First-principles data

With DFT (PBE), we obtain for LuTaO4 (P21) a ΔH$_{f}$ of -3.14 eV per atom.
With r2SCAN+rVV10, we obtain for cubic Br$_{6}$Cs$_{2}$LiY (#225) a calculated direct band gap of 4.53 eV. Measurements on Br6Cs2LiY (Fm-3m) find a band gap of 5.7 eV.
With r2SCAN+rVV10, we obtain for tetragonal CuFe$_{2}$NaSe$_{4}$ (#82) a net magnetization of 0.00 μB per atom.
With r2SCAN+rVV10, we obtain for monoclinic LiO$_{3}$V (#12) a compression modulus of 44 GPa.
Calculations on monoclinic ClLuO (#12) with r2SCAN+rVV10 yield a ΔH$_{f}$ of -3.22 eV per atom. Experiment gives ClLuO (R-3m) a formation enthalpy of -987.3 kJ/mol (solution calorimetry in 1.000 N HCl).
With r2SCAN meta-GGA, we obtain for tetragonal B$_{2}$MgO$_{4}$ (#82) a calculated density of 3.15 g/cm3.
With r2SCAN+rVV10, we obtain for tetragonal Ba$_{4}$KOSb$_{3}$ (#140) a net magnetization of 0.00 μB per atom.
Calculations on tetragonal CuGa$_{3}$La (#107) with r2SCAN meta-GGA yield a ΔH$_{f}$ of -0.61 eV per atom.
With r2SCAN+rVV10, we obtain for monoclinic Br$_{4}$V (#10) (remark: the magnetic order is undecided) a net magnetization of 0.20 μB per atom.
With r2SCAN meta-GGA, we obtain for trigonal AlCuS$_{2}$ (#156) a compression modulus of 99 GPa. Measurements on AlCuS2 (chalcopyrite, I-42d) find a bulk modulus of 94 GPa.
Calculations on tetragonal Fe$_{2}$PPd (#121) with r2SCAN meta-GGA yield a ΔH$_{f}$ of -0.24 eV per atom.
Calculations on tetragonal AlGaOsSc (#129) with r2SCAN meta-GGA yield a net magnetization of 0.00 μB per atom.
With r2SCAN meta-GGA, we obtain for orthorhombic Cl$_{3}$InK$_{2}$ (#65) a high-frequency dielectric constant ε$_{∞}$ (r2SCAN) of 3.49.
Calculations on cubic CaNiSb (#198) with r2SCAN meta-GGA yield a net magnetization of 0.00 μB per atom.
Calculations on monoclinic Hf$_{2}$O$_{6}$Te (#14) with r2SCAN meta-GGA yield a calculated direct band gap of 3.78 eV.
Calculations on cubic BIr$_{3}$Sc (#221) with DFT (PBE) yield a ΔH$_{f}$ of -0.64 eV per atom.
With r2SCAN+rVV10, we obtain for tetragonal Nb$_{3}$O$_{12}$Rb$_{4}$V (#107) a ΔH$_{f}$ of -2.67 eV per atom.
With r2SCAN+U+rVV10, we obtain for cubic Cl$_{6}$CrCs$_{2}$Tl (#225) a ΔH$_{f}$ of -1.78 eV per atom.
Calculations on Tm2SeS2 (C2) with r2SCAN meta-GGA yield a calculated density of 6.34 g/cm3 and a decomposition energy (negative if stable) of 33 meV atom⁻¹.
With r2SCAN meta-GGA, we obtain for hexagonal Ni$_{3}$Sn$_{2}$Y (#189) a decomposition energy (negative if stable) of 6 meV atom⁻¹.
With r2SCAN meta-GGA, we obtain for tetragonal Li$_{8}$SiSn (#83) a cell volume per atom of 16.8 Å3/atom.
Calculations on hexagonal Ac$_{3}$BiPd$_{4}$ (#174) with DFT (PBE) yield a net magnetization of 0.00 μB per atom.
With r2SCAN meta-GGA, we obtain for orthorhombic F$_{3}$Y (#63) a calculated band-gap energy of 8.36 eV.
Calculations on monoclinic MnO$_{5}$PV (#15) with r2SCAN meta-GGA yield a calculated direct band gap of 0.72 eV.
With r2SCAN meta-GGA, we obtain for cubic H$_{6}$HfLiOs$_{2}$ (#225) a net magnetization of 0.00 μB per atom.
Calculations on Rb2Sn2O3 (R-3m) with HSE06 hybrid DFT yield a calculated direct band gap of 1.65 eV.
Calculations on orthorhombic PtRb$_{2}$Te$_{2}$ (#71) with r2SCAN meta-GGA yield a ΔH$_{f}$ of -0.96 eV per atom.
Calculations on rhombohedral Be$_{2}$HN (#166) with r2SCAN meta-GGA yield a ΔH$_{f}$ of -0.76 eV per atom.
Calculations on rhombohedral PPu$_{2}$Te (#166) with DFT (PBE) yield a net magnetization of 2.73 μB per atom.
With r2SCAN+rVV10, we obtain for tetragonal AgKTe$_{2}$ (#139) a net magnetization of 0.00 μB per atom.
With DFT (PBE), we obtain for tetragonal AsCaNa (#129) a cell volume per atom of 30.5 Å3/atom.
Calculations on rhombohedral GaMg$_{2}$Ni$_{3}$O$_{8}$ (#160) with r2SCAN meta-GGA yield a cell volume per atom of 9.8 Å3/atom.